First-principles data

Compound; Space group; Functional; Volume [A^3/atom]; experiment
Al; Fm-3m; PBE; 17; volume = 16.41 Å³/atom (diffraction)
Ca₂LaSr; P4/mmm; PET-OMAD-S (machine-learned potential); 41; -
LiCuS; P42/mmc; PET-OMat-S (machine-learned potential); 14; -
CaF₄Mg; P4/mmm; PET-MAD-S 1.6 (machine-learned potential); 12; -
monoclinic yttrium orthoniobate; -; r²SCAN; 12; volume = 12.36 Å³/atom (diffraction)
tetragonal perovskite strontium hafnium oxide; -; LDA; 13; -
B₈CoFe₆Ni; Pm; MACE-MPA-0 (machine-learned potential); 8; -
NiPtSi₂; Pmn2₁; PBE; 14; -